GGA-PBEsol run on Al4AsSb3 (No. 215) finished: crystal density = 4.116 g/cm^3, mean nearest-neighbour distance = 2.567 Å, a = 6.047 Å, mean distance d_avg of the 4 nearest atoms from the Al site = 2.620 Å
GGA-PBE run on lutetium tantalum oxide (LuTaO4) (No. 115) finished: crystal density = 10.14 g/cm^3, mean nearest-neighbour distance = 2.079 Å, a = 3.570 Å [experimental value: LuTaO4 (phase not stated): density = 9.75 g/cm³]
PBE+D3(BJ) run on FNbP (No. 187) finished: crystal density = 5.112 g/cm^3, mean nearest-neighbour distance = 2.415 Å, a = 2.895 Å, c-axis lattice parameter = 12.79 Å, mean distance d_avg of the 3 nearest atoms from the F site = 2.237 Å
GGA-PBE run on TaSi2 (I4/mmm) finished: crystal density = 8.891 g/cm^3, mean nearest-neighbour distance = 2.688 Å, a = 3.284 Å, c-axis lattice parameter = 8.214 Å, mean distance d_avg of the 10 nearest atoms from the Ta site = 2.707 Å [experimental value: TaSi2 (P6222): density = 9.14 g/cm³ (given as specific gravity)]
GGA-PBEsol run on Mg2LaCo9 (R-3m) finished: crystal density = 7.510 g/cm^3, mean nearest-neighbour distance = 2.481 Å, a = 4.851 Å, c-axis lattice parameter = 23.37 Å, mean first-shell distance at the Co site = 2.423 Å
GGA-PBEsol run on TaNbW2 intermetallic (No. 12), C2/m order with 67% unlike pairs finished: crystal density = 16.15 g/cm^3, mean nearest-neighbour distance = 2.752 Å, a = 5.563 Å, length of lattice vector b = 9.076 Å, c-axis lattice parameter = 5.541 Å, angle between the a and c axes of the conventional cell = 109.4 deg
GGA-PBEsol run on Y2Pt8GaAl intermetallic (No. 65) finished: crystal density = 14.68 g/cm^3, mean nearest-neighbour distance = 2.634 Å, a = 5.440 Å, length of lattice vector b = 8.654 Å, c-axis lattice parameter = 8.821 Å, mean first-shell distance at the Pt site = 2.669 Å
r²SCAN run on gold aluminum selenide (AuAlSe2) (No. 164) finished: crystal density = 7.868 g/cm^3, mean nearest-neighbour distance = 2.659 Å, a = 3.711 Å, c-axis lattice parameter = 6.759 Å, mean distance d_avg of the 6 nearest atoms from the Se site = 2.735 Å
GGA-PBE run on CHfN2Nb2 (No. 164) finished: crystal density = 9.902 g/cm^3, mean nearest-neighbour distance = 2.214 Å, a = 3.179 Å, c-axis lattice parameter = 7.746 Å, mean distance d_avg of the 6 nearest atoms from the Hf site = 2.229 Å
GGA-PBE run on lithium bismuth fluoride (LiBiF6) (No. 148) finished: crystal density = 4.621 g/cm^3, mean nearest-neighbour distance = 2.041 Å, c-axis lattice parameter = 14.19 Å, mean distance d_avg of the 6 nearest atoms from the Bi site = 2.039 Å [experimental value: a = 5.181, c = 13.99 Å (powder XRD)]
GGA-PBE run on rock-salt PbTe, +1.5% uniaxial strain along [001] finished: crystal density = 7.764 g/cm^3, mean nearest-neighbour distance = 3.279 Å, shortest center-to-vertex distance in the Pb coordination polyhedron = 3.279 Å, largest Pb–ligand distance in the first coordination shell = 3.331 Å, strain averaged over the two transverse directions = -0.080 % [experimental value: unstrained PbTe (rock salt, Fm-3m): density = 8.2 g/cm³ (300 K)]
PBE+D3(BJ) run on AlB5P6 (P-62m) finished: crystal density = 2.264 g/cm^3, mean nearest-neighbour distance = 1.895 Å, a = 5.765 Å, c-axis lattice parameter = 6.800 Å, mean first-shell distance at the P site = 1.877 Å
GGA-PBEsol run on cadmium tin oxide (CdSnO3) (No. 62) finished: crystal density = 7.598 g/cm^3, mean nearest-neighbour distance = 2.109 Å, a = 5.609 Å, length of lattice vector b = 7.927 Å, c-axis lattice parameter = 5.488 Å, shortest Sn–X distance (X any atom) = 2.063 Å [experimental value: density = 7.615 g/cm³ (perovskite type, X-ray cell volume), a = 5.577, b = 7.874, c = 5.458 Å (single crystal, 300 K, on the paper's own axes)]
GGA-PBEsol run on C3NZr4 (No. 166) finished: crystal density = 6.868 g/cm^3, mean nearest-neighbour distance = 2.301 Å, a = 3.288 Å, c-axis lattice parameter = 32.14 Å, mean distance d_avg of the 6 nearest atoms from the Zr site = 2.324 Å
GGA-PBEsol run on In3AgSn intermetallic (No. 8) finished: crystal density = 7.988 g/cm^3, mean nearest-neighbour distance = 3.032 Å, a = 5.734 Å, length of lattice vector b = 3.371 Å, c-axis lattice parameter = 12.37 Å, angle between the a and c axes of the conventional cell = 96.86 deg
r²SCAN run on La2O7Ti2 pyrochlore, +1% biaxial strain in the (001) plane finished: crystal density = 5.621 g/cm^3, mean nearest-neighbour distance = 2.071 Å, shortest center-to-vertex distance in the La coordination polyhedron = 2.267 Å, largest La–ligand distance in the first coordination shell = 2.267 Å, perpendicular strain ε_⊥ along the (001) normal = -0.859 % [experimental value: unstrained La2O7Ti2 (monoclinic layered perovskite, P21): density = 5.78 g/cm³ (theoretical density from unit cell)]